Simulation summary

| formula | symmetry | system | functional | remark | ionization potential [eV] | experiment |
|---|---|---|---|---|---|---|
| ZnGeAs2 | - | (110) film, about 8 Å thick | HSE06 | - | 5.28 | - |
| Li3SbO4 | I4/mmm | (100) surface, 10.4 Å film | LDA | - | 6.09 | - |
| rhombohedral ordered In0.5Ga0.5S0.5Se0.5 | R3m, rhombohedral | two-dimensional structure, layer count 3 | PBE+D3(BJ) | doubtful | 5.73 | - |
| zinc-blende CuCl | F-43m | (110) surface, 7.5 Å film | r2SCAN | - | 5.41 | - |
| WTeSe | - | sheet | PBE | doubtful | 4.68 | - |
| sphalerite ZnTe(110) surface | - | 4.4 Å thick | PBEsol | - | 5.46 | ionisation energy = 5.76 eV ((110) face) |
| rhombohedral Ag1 As1 Bi1 I1(11-20) surface | R3m, rhombohedral | 12.5 Å thick | PBEsol | doubtful: the cells may differ in a second way, such as a distortion that only some of them made, so their differences needn't come from the stated change | 4.97 | - |
| monoclinic Ga1 In2 Se3 | Cm, monoclinic | two-dimensional structure, layer count 1 | PBE+D3(BJ) | doubtful | 5.84 | - |
| orthorhombic Cd2 Te3 Zn1(110) surface | Cmc2_1, orthorhombic | 8.8 Å thick | HSE06@PBE | - | 5.84 | - |
| monoclinic Al2 As1 N1(010) surface | Cm, monoclinic | 8.9 Å thick | LDA | - | 4.53 | - |
| tungstenite (WS2) | P6_3/mmc, hexagonal | two-dimensional structure, layer count 2 | revTPSS | - | 5.39 | WS2 (R3m): ionisation energy = 5.74 eV (film, 1 layer) |
| tetragonal Si2 Sn1(100) surface | I-4m2, tetragonal | H-capped slab of thickness 6.2 Å | PBE | - | 4.64 | - |
| β-GaSe | P63/mmc | sheet, 4 layers | HSE06 | - | 5.66 | GaSe (P-6m2): ionisation energy = 5.4 eV (ultraviolet photoemission in ultrahigh vacuum) |
| rhombohedral ordered GaP0.8As0.2(11-20) surface | R3m, rhombohedral | 7.9 Å thick | r2SCAN | - | 5.53 | - |
| wurtzite AlP(10-10) surface | - | 16.7 Å thick | PBE+D3(BJ) | - | 5.56 | - |
| Sb2SeTe2 | R3m | sheet, 3 layers | rev-vdW-DF2 | doubtful | 4.51 | - |